First-principles data

[DFT-r2SCAN] YAg₂Ga₂ (No. 139): density of states within about 0.2 eV of the Fermi level = 0.475 states/eV per atom, shear modulus (Hill average) = 30.63 GPa, Young's modulus (Hill average) = 82.67 GPa, elastic constant C11 = 121.0 GPa, elastic constant C12 = 66.92 GPa, elastic constant C13 = 80.70 GPa
[AM05] PdPt₂AgO₆ (No. 65): volume = 11.6 Å³/atom
[DFT-r2SCAN] Ge₇S₂SeTe₄ (No. 160): calculated smallest direct gap = 0.685 eV
[HSEsol] HfTi₂Zn₃ (No. 123) (remark: without LO-TO splitting): highest zone-center phonon frequency = 256 cm-1
[DFT-PBEsol] Cd₅Mg₃Se₆Te₂ (No. 160): formation energy = -0.74 eV/atom
[PET-MAD-S 1.6+D3(BJ) (machine-learned potential)] C8H12 (C2/c), at 6 GPa: volume = 6.2 Å³/atom; vs lab value: C8H12 (C2/c) at ambient pressure: volume 7.89 Å³/atom (133 K, diffraction)
[rev-vdW-DF2] lead sulphide (PbS) (No. 63), at p = 6 GPa (remark: doubtful): extinction coefficient at 589 nm = 1.646
[DFT-HSE06] ScPTe (No. 129): formation energy = -1.09 eV/atom
[DFT-r2SCAN] ScHfIrCo (No. 216), -2% (110) biaxial strain: density of states within about 0.2 eV of the Fermi level = 0.311 states/eV per atom, mean Fermi velocity = 5.005 10⁵ m/s, spin polarisation near the Fermi level = 68.20 %, largest spin moment on one atom = 1.411 μB
[DFT-PBEsol] Ti8Co6PdPt (P2/m) (remark: doubtful): bulk modulus = 173 GPa
[PBEsol+DMFT] ScMnAu2 (P4/mmm), on the lattice of ScMnPt2: largest lasting moment of a d shell in the paramagnet = 3.067 μB, largest instantaneous moment of a d shell = 3.304 μB
[DFT-r2SCAN] CuGaSiTe₄ (No. 82): volume = 29.6 Å³/atom
[LAK] HfPoSe₄ (No. 10) (remark: doubtful: it includes the strain energy of another functional's geometry): formation energy = -0.72 eV/atom
[DFT-r2SCAN] Mg₂CdZn₂S₅ (No. 119): mean electron effective mass = 0.23 m_e
[DFT-r2SCAN] Gd2S3-type Y2O3 (Pnma), -0.8% biaxial strain in the (001) plane: longest distance from O to its first shell of neighbours = 2.714 Å, strain normal to the (001) plane = 0.819 %
[DFT-r2SCAN] Zr3Sc3Rh4In6 (Amm2), at 16 GPa: lattice constant a = 6.319 Å, lattice constant b = 12.51 Å, lattice constant c = 7.223 Å, density = 8.776 g/cm³, mean distance to the nearest neighbour = 2.742 Å, shortest distance from Sc to its first shell of neighbours = 2.675 Å
[MACE-MPA-0 (machine-learned potential)] GaSn (P-6m2): volume = 23.8 Å³/atom
[r2SCAN+rVV10] Bi₄Se₄TeS (No. 12): density = 7.352 g/cm³, mean distance to the nearest neighbour = 2.900 Å, lattice constant a = 19.85 Å, lattice constant b = 4.172 Å, lattice constant c = 7.209 Å, β of the conventional cell = 97.10 °
[DFT (LDA)] VSn3Se8 (P-3m1), -2.25% biaxial strain in the (0001) plane, other dimensions held: net magnetic moment = 0.10 μB/atom
[DFT-r2SCAN] V₇Cu (No. 139): density of states within about 0.2 eV of the Fermi level = 1.136 states/eV per atom, shear modulus (Hill average) = 46.91 GPa, Young's modulus (Hill average) = 130.1 GPa, elastic constant C11 = 260.4 GPa, elastic constant C12 = 158.6 GPa, elastic constant C13 = 155.1 GPa
[HSE06+D3(BJ)] C₂H₄O₂SSe (No. 7), at p = 6 GPa (remark: without LO-TO splitting): highest zone-center phonon frequency = 3281 cm-1
[DFT-r2SCAN] HgZn2Cd2STe4 (P1), P1 order with 67% unlike pairs: volume = 30.2 Å³/atom
[DFT-r2SCAN] GdC2 (C2/c): lowest optical phonon at the zone centre (negative if imaginary) = 87.27 cm⁻¹
[DFT-r2SCAN] CaRhCoP₂ (No. 119), +0.75% (100) biaxial strain: density of states within about 0.2 eV of the Fermi level = 0.458 states/eV per atom, spin polarisation near the Fermi level = 27.88 %, largest spin moment on one atom = 0.987 μB